First-principles data

Within DD-r2SCANH with spin-orbit coupling, Cs2AgSbCl6 double perovskite in Fm-3m (on the r2SCAN+rVV10 structure) is found to have a calculated least direct gap of 3.95 eV.
monoclinic SnGeS3 in P21/c was studied in DFT-PBE, where its formation energy equals -0.4 eV/atom.
Within revPBE+D3, CsCl-type LuPd in Pm-3m is found to have a formation energy of -0.9 eV/atom.
Within DFT-r2SCAN, cubic Mo3Sb7 in Im-3m is found to have a lattice constant a of 9.626 Å. Experiment gives Mo3Sb7 (Im-3m) a = 9.551 Å (cubic Ir3Ge7-type, powder X-ray diffraction).
Within vdW-DF2, B19 TiPt is found to have a formation energy of -0.9 eV/atom.
Within DFT-HSE06, erlichmanite (OsS2) is found to have a calculated least direct gap of 1.48 eV.
Within optB86b-vdW, pyrochlore La2Hf2O7 in Fd-3m is found to have a lattice constant a of 10.765 Å. In the lab, it shows a = 10.78 Å (pyrochlore).
orthorhombic Ca2CuO3 in Immm was studied in r2SCAN+rVV10, where its formation energy equals -2.5 eV/atom.
Within LC-ωPBE, rhombohedral KBiSe2 in R-3m (on the r2SCAN+rVV10 structure) is found to have a calculated least direct gap of 6.20 eV. As measured, KBiSe2 (alloy, Fm-3m) has a band gap of 0.84 eV (diffuse reflectance).
monoclinic Sn2P2Se6 in P21/c was studied in r2SCAN0, where its calculated band gap equals 2.8 eV. When it is measured, the band gap is 1.73 eV (single crystal).
Within vdW-DF3-opt2, cubic LiF in Fm-3m is found to have a longitudinal speed of sound of 7.38 km/s, a transverse speed of sound of 4.50 km/s and a Debye temperature of 734 K. Experimentally, LiF (Fm-3m) has a longitudinal speed of sound of 7.15 km/s (rock salt, polycrystal), a transverse speed of sound of 4.301 km/s (rock salt, 295 K, adiabatic, Hill average from single-crystal constants, ultrasonic pulse) and a Debye temperature of 740 K (calorimetric, specific heat).
Within r2SCAN+rVV10 with independent particles and HSE06's gap, where absorption reaches 1 per μm, orthorhombic Rb2AgVS4 in Fddd (on the r2SCAN+rVV10 structure) (remark: by direct transitions alone, 0.15 eV above the indirect gap) is found to have a calculated optical gap of 2.51 eV.
rock-salt EuTe was studied in BLYP (remark: without LO-TO splitting), where its highest zone-center phonon equals 92 cm-1. In the lab, EuTe (Fm-3m) shows a highest zone-centre phonon of 109.5 cm⁻¹ (film, 5 K, far-infrared transmission).
epsilon-FeSi was studied in r2SCAN+D4, with PBEsol+U's ε∞, where its static dielectric constant equals 57. In the lab, FeSi (P213) shows a static permittivity of 300 (single crystal, 20 K, infrared reflectivity with Kramers-Kronig analysis).
Within PBE0, kesterite-type Cu2ZnGeSe4 (on the r2SCAN structure) is found to have a calculated least direct gap of 1.66 eV. In the lab, it shows a band gap of 1.38 eV (powder, diffuse reflectance).
Within HSE06 with spin-orbit coupling, defect chalcopyrite ZnGa2S4 in I-4 (on the r2SCAN structure) is found to have a calculated least direct gap of 3.51 eV.
Within DFT-PBEsol, orthorhombic Ba2GdInTe5 in Cmc21 is found to have a volume of 35 Å³/atom. Experiment gives Ba2GdInTe5 (Cmc21) a volume of 35.32 Å³/atom (153 K, diffraction).
Within DFT-PBEsol, trigonal SrBi2O6 in P-31m is found to have a lattice constant a of 5.576 Å and a lattice constant c of 5.347 Å. Experimentally, it has a = 5.541, c = 5.34 Å (diffraction).
monoclinic NaAsS2 in P21/c was studied in DFT-r2SCAN, where its formation energy equals -0.7 eV/atom.
pyrochlore Y2Ti2O7 was studied in BEEF-vdW, where its volume equals 12 Å³/atom. Measurements on Y2Ti2O7 (Fd-3m) find a volume of 11.70 Å³/atom (293 K, diffraction).
Within DFT-PBEsol, cubic SiP2O7 in Pa-3 (remark: without LO-TO splitting) is found to have a highest zone-center phonon of 1327 cm-1. As measured, it has a highest zone-centre phonon of 1234 cm⁻¹ (cubic, polycrystal, Ag mode, Raman spectroscopy).
Within optB86b-vdW, orthorhombic GdNi in Cmcm is found to have a formation energy of -0.4 eV/atom. In the lab, GdNi (Cmcm) shows a formation enthalpy of -60 kJ/mol, or -0.31 eV per atom (by direct synthesis calorimetry).
Ta4AlC3 MAX phase was studied in r2SCAN+rVV10, where its cohesive energy equals 8.21 eV per atom.
perovskite CaSnO3 was studied in rVV10, where its bulk modulus equals 144 GPa. Measurements on it find a bulk modulus of 163 GPa (high-pressure diffraction).
hexagonal close-packed Zn was studied in DFT (LDA), where its lattice constant a equals 2.585 Å and its lattice constant c equals 4.656 Å. Measurements on it find a = 2.665, c = 4.947 Å (293 K).
α-MnAs was studied in r2SCAN+rVV10, where its volume equals 17 Å³/atom. Measurements on MnAs (Pnma) find a volume of 16.73 Å³/atom (diffraction).
inverse Heusler Fe2CoGa was studied in RPBE, where its spin moment of Fe equals 2.62 μB and its spin moment of Co equals 1.26 μB.
PbFCl-type SrClF was studied in revTPSS, where its volume equals 20 Å³/atom. Experimentally, it has a volume of 19.74 Å³/atom (diffraction).
olivine-type LiMgPO4 was studied in DFT-PBEsol, where its formation energy equals -2.6 eV/atom.
orthorhombic GdSi in Pnma was studied in DFT (LDA), where its volume equals 21 Å³/atom. As measured, it has a volume of 22.12 Å³/atom (diffraction).
Within revPBE+D3, orthorhombic NiSO4 in Cmcm (remark: D3 may have made this false) is found to have a calculated least direct gap of 1.38 eV.
Within HSE06+D3, monoclinic BaGa2Si2O8 in C2/c is found to have a calculated least direct gap of 6.10 eV.